According to DFT (r2SCAN), InAl2P2As (I-4m2) has a cell volume per atom of 22.9 Å3/atom.
According to DFT (r2SCAN), HfTi3Si2C6 (P3m1) (-0.75% biaxial strain in the (0001) plane) has a cell volume per atom of 12.5 Å3/atom.
According to PET-OMAD-S (machine-learned potential), YRhCuSi2 (I-4m2) has a cell volume per atom of 15.7 Å3/atom.
According to optB86b-vdW, TiIr7 (Fm-3m) (+2% biaxial strain in the (001) plane) has a cell volume per atom of 14.7 Å3/atom.
As measured, BaTe (Fm-3m) at ambient pressure has a volume of 42.62 Å³/atom (diffraction). According to DFT (r2SCAN), BaTe (Pm-3m) (at 6 GPa) has a cell volume per atom of 33.4 Å3/atom.
At the PET-OMAD-S (machine-learned potential) level, TaNb2W2Mo (Amm2) shows a cell volume per atom of 16.5 Å3/atom.
Experimentally, ZnSe (F-43m) has a volume of 22.55 Å³/atom (diffraction). According to SevenNet-0 (machine-learned potential), ZnSe (P42/mnm) has a cell volume per atom of 24.9 Å3/atom.
According to r2SCAN+D3(BJ), ScGe2 (Cmcm) (+2% biaxial strain in the (001) plane) has a cell volume per atom of 18.5 Å3/atom.